{"compound": "K3ScSb2O6", "space_group": "P-3m1", "method": "DFT (r2SCAN)", "electron band mass [mₑ]": 0.81}
{"compound": "Zr2Ru", "space_group": "Cmcm", "method": "DFT (r2SCAN)", "ε″ (interband, 3 eV)": 19, "ε″ (interband, 5 eV)": 12}
{"compound": "KAuPuS3", "space_group": "Cmcm", "method": "r2SCAN+rVV10", "dNN(Au–S) [Å]": 2.37, "dNN(Pu–S) [Å]": 2.71, "dNN(K–S) [Å]": 3.19}
{"compound": "Sr2InGaTe5", "space_group": "Cmc2_1", "method": "r2SCAN+rVV10", "first-order pressure coefficient of the electronic gap [meV/GPa]": -43.1, "calculated volumetric deformation potential of the energy gap [eV]": 1.48, "calculated hydrostatic deformation potential of the lowest direct gap (dE/d ln V) [eV]": 0.66, "bulk modulus −V(∂P/∂V) [GPa]": 34.4}
{"compound": "Li3Ce2US6", "space_group": "C2/m", "method": "DFT (r2SCAN)", "formation energy [eV/atom]": -1.94}
{"compound": "Ba2P2Se6", "space_group": "P2_1/c", "method": "r2SCAN+rVV10", "hole mass 5° off the c-axis [mₑ]": 1.0, "hole effective mass along [010] [mₑ]": 1.8, "mh at 5° to the (100) plane normal [mₑ]": 3.7}
{"compound": "Hf4CN", "space_group": "Imma", "method": "DFT (r2SCAN)", "ε″ (interband, 0.5 eV)": 50, "ε″ (interband, 0.75 eV)": 50, "ε″ (interband, 1 eV)": 33, "ε″ (interband, 1.25 eV)": 24, "ε″ (interband, 1.5 eV)": 19, "ε″ (interband, 2 eV)": 16}
{"compound": "V4Si2C", "space_group": "Pbam", "method": "DFT (r2SCAN)", "number of 3d electrons per vanadium atom in filled states": 4.0, "occupied V 3d band center relative to the Fermi level [eV]": -2.13, "number of 3p electrons per silicon atom in filled states": 2.9, "occupied Si 3p band center relative to the Fermi level [eV]": -3.65, "number of 2p electrons per carbon atom in filled states": 3.3, "occupied C 2p band center relative to the Fermi level [eV]": -4.40}
{"compound": "VMoMnFeAl", "space_group": "R3m", "method": "DFT (r2SCAN)", "V-3d N(EF) per eV per V atom": 0.17, "Mo-4d N(EF) per eV per Mo atom": 0.31, "Mn-3d N(EF) per eV per Mn atom": 0.19, "Fe-3d N(EF) per eV per Fe atom": 0.50, "Al-3p N(EF) per eV per Al atom": 0.070}
{"compound": "orthorhombic Zr7Ni10", "space_group": "Cmce", "method": "DFT (r2SCAN)", "volume per atom [Å³ per atom]": 15.1, "experiment": "volume = 15.42 Å³/atom (293 K, diffraction)"}
{"compound": "Sc6PtAs2Se3", "space_group": "C2/m", "method": "DFT (r2SCAN)", "average interband ε₂ between 800 and 2500 nm": 19}
{"compound": "Sr2MgPd2Al", "space_group": "Ibam", "method": "DFT (r2SCAN)", "L* (CIELAB colour)": 86, "a* (CIELAB colour)": -3, "CIELAB yellow-blue coordinate b*": 14, "C* (CIELAB color)": 14}